DFT results

Formula	Symmetry	System	Method	Remark	Result	expt.
Ba2BiTaO6	Pmm2	-	DFT (PBEsol)	-	calculated smallest direct gap 2.219 eV	Ba2BiTaO6 (R-3): band gap 3.2 eV (film, 40 nm, optical absorption)
ordered In0.8Ga0.2P0.8As0.2	I-4m2, #119	-	hybrid DFT (HSE06)	-	calculated smallest direct gap 1.351 eV	-
calcium peroxide (CaO2)	I4_1/amd, #141	-	hybrid DFT (HSE06)	doubtful	calculated smallest direct gap 1.260 eV	-
La1 O12 Sb2 Sn2 Y1	P31m, #157	+0.75% biaxial strain in the (0001) plane	AM05	-	calculated smallest direct gap 2.116 eV	-
Mg3 N4 W1	C2/m, #12	-	hybrid DFT (HSE06)	-	calculated smallest direct gap 3.726 eV; hole mass (harmonic mean over directions) 0.784 m_e	-
CaSnS3	Cmcm	-	HSE12+SOC	-	calculated smallest direct gap 1.800 eV	CaSnS3 (orthorhombic, Pnma): band gap 1.72 eV (film)
Br2 Pd1 S6	P-1, #2	+1% uniaxial strain along [001], other dimensions held	SOGGA11-X	-	calculated smallest direct gap 4.040 eV	-
Bi5 O14 Sb3	P-1, #2	-	DFT (PBEsol)	-	calculated smallest direct gap 1.177 eV	-